Simulation summary

Formula, Space group, Case, Theory, Remark, Result, experimental value
C14H30Cl2N4O8, P1, at 4 GPa, rVV10, without LO-TO splitting, maximum zone-center phonon frequency (no LO-TO splitting) 3388 cm⁻¹, -
CdBaSb2, "P4/nmm, #129", on the lattice of BaZnSb2, optB88-vdW, -, calculated VBM–CBM gap 0.00 eV, -
PdCoZr2Si2, "C2/m, #12", -, DFT (PBEsol), -, density of states within about 0.2 eV of the Fermi energy 0.532 states/eV per atom; GH 104.7 GPa; modulus of elasticity (Hill average) 263.5 GPa; Poisson's ratio (Hill) 0.259; vL (polycrystal) 6.627 km/s; S-wave velocity of the polycrystalline material 3.782 km/s, -
C10H2Cl2O2S2, "P21/c, #14", at 2 GPa, r²SCAN+D3(BJ), -, lowest optical-branch frequency at the BZ center (negative for an imaginary mode) 15.35 cm⁻¹, -
Al5PtCo4, "P4/mmm, #123", -, DFT (r2SCAN), -, E_form -0.64 eV atom⁻¹, -
Bi2AuNi9, "P4/mmm, #123", -, TM, -, calculated VBM–CBM gap 0.00 eV, -
Mg2SnF6, "P-62m, #189", +0.5% uniaxial strain along [0001], DFT (LDA), -, strain energy 0.007 meV/atom; longitudinal stress in uniaxial tension (+) or compression (−) 0.445 GPa, -
Ni2MnCo3Fe2, "Cmmm, #65", -, hybrid DFT (HSE06), not the ground state; doubtful: it includes the strain energy of another functional's geometry, E_form 0.01 eV atom⁻¹, -
Ga4Ni4Ru3FeMn4, "P-43m, #215", "+1.5% uniaxial strain along [111], other dimensions held", DFT (PBEsol), -, net magnetization 1.00 μ_B/atom, -
TiCr2RuC2, P63/mmc, -, DFT (PBEsol), -, K0 284 GPa, -
Nb2PtS6, "C2/m, #12", at 1.5 GPa, r²SCAN+D3(BJ), -, maximum first-shell Pt–neighbour separation r_max 2.329 Å; relative volume change -3.291 %, -
Ni2Pt2CoCu3, "Pmmm, #47", -, DFT (PBEsol), -, calculated density 13.07 g/cc; average nearest-neighbor distance ⟨dNN⟩ 2.556 Å; cell parameter a 3.615 Å; b-axis lattice constant 3.662 Å; length of lattice vector c 7.263 Å; average Cu-site bond length (12 nearest neighbors) 2.574 Å, -
CuFeBr2I2, P1, -, mTASK, -, largest local magnetic moment (spin contribution) 3.949 Bohr magnetons, -
CuCoO4, "I41md, #109", at 12 GPa, hybrid DFT (HSE06), -, net magnetization 0.33 μ_B/atom, -
GaNi3Pd4, "I4/mmm, #139", -, DFT (PBEsol), -, cell volume per atom 12.9 Å³ per atom, -
Bi2Ca2SrBaO, "I4mm, #107", -, DFT (PBEsol), -, stiffness matrix element C33 60.95 GPa; stiffness matrix element C44 20.39 GPa; Poisson's ratio (Hill) 0.233; vL (polycrystal) 3.579 km/s; S-wave velocity of the polycrystalline material 2.112 km/s; Debye temperature from elastic constants 225.9 K, -
Y4GeSe3, "P2/c, #13", -, DFT (r2SCAN), -, E_form -1.89 eV atom⁻¹, -
ψ-In2Au3, -, -, SG4, -, density of states within about 0.2 eV of the Fermi energy 0.263 states/eV per atom, -
Ir8Ge, "I4/mmm, #139", "+3% biaxial strain in the (110) plane, other dimensions held", MGGAC, -, density of states within about 0.2 eV of the Fermi energy 1.156 states/eV per atom, -
HfFeIr2, P4/mmm, -, DFT (PBEsol), -, E_form -0.54 eV atom⁻¹, -
Al3Sc2BN6, "R3, #146", -, DFT (PBEsol), -, cell volume per atom 10.6 Å³ per atom, -
CuY3O, "P4/mbm, #127", -, DFT (r2SCAN), -, optical reflectivity at a wavelength of 589 nm 51.21 %; refractive index at 589 nm 2.288; extinction coefficient at 589 nm 2.819; refractive index at 193 nm 1.328; extinction coefficient at 193 nm 1.541, -
VS2H, "R3m, #160", -, r²SCAN+D3(BJ), -, calculated minimum direct band gap 2.183 eV, -
Fe2CoNiGe8, Immm, -, hybrid DFT (HSE06), -, density of states within about 0.4 eV of the Fermi energy 0.204 states/eV per atom; spin polarization near EF 14.03 %; largest local magnetic moment (spin contribution) 1.441 Bohr magnetons, -
ZnTe, "P6422, #181", -, TPSSh, -, calculated VBM–CBM gap 1.10 eV, "ZnTe (sphalerite, F-43m): band gap = 2.25 eV (at Γ)"
CsCl-type InTe, -, -, hybrid DFT (HSE06), -, Fermi velocity averaged over the Fermi surface 8.263 10⁵ m/s, -
Ca2Co3P, R-3m, -, hybrid DFT (HSE06), -, calculated VBM–CBM gap 0.00 eV, -
K2ScTlCl6, R3, R3 order with 30% unlike pairs, hybrid DFT (HSE06), -, cell volume per atom 32.1 Å³ per atom, -
C10H8N2S, "P-1, #2", at 1.5 GPa, MACE-MPA-0+D3(BJ) (machine-learned potential), doubtful: it relaxed to a cell whose proportions differ from the given one's by over 8%, lowest optical-branch frequency at the BZ center (negative for an imaginary mode) 54.90 cm⁻¹, -
Sr4CaS5, I4/mmm, -, DFT (PBEsol), -, directionally averaged hole effective mass (harmonic mean) 0.495 mₑ; GH 35.57 GPa; modulus of elasticity (Hill average) 87.64 GPa; stiffness matrix element C11 99.08 GPa; stiffness matrix element C12 45.09 GPa, -
C10H8Br2Cl2N2Pt, "P-1, #2", at 4 GPa, rVV10, -, cell volume per atom 11.1 Å³ per atom, "C10H8Br2Cl2N2Pt (P-1) at ambient pressure: volume = 13.07 Å³/atom (150 K, diffraction)"
Sc2NaSbO6, "R3, #146", -, DFT (PBEsol), without LO-TO splitting, maximum zone-center phonon frequency (no LO-TO splitting) 672 cm⁻¹, -